{"compound": "PbSb2O6-type MnSb2O6", "experimental value": "MnSb2O6 (P321): ordered moment = 4.6 μB (for Mn, at 2.6 K, by neutron diffraction, on a powder)", "method": "DFT-r2SCAN", "largest on-site spin moment [Bohr magnetons]": 4.490}
{"compound": "CuZnP2O7", "space_group": "C2", "method": "AM05", "largest on-site spin moment [Bohr magnetons]": 0.597}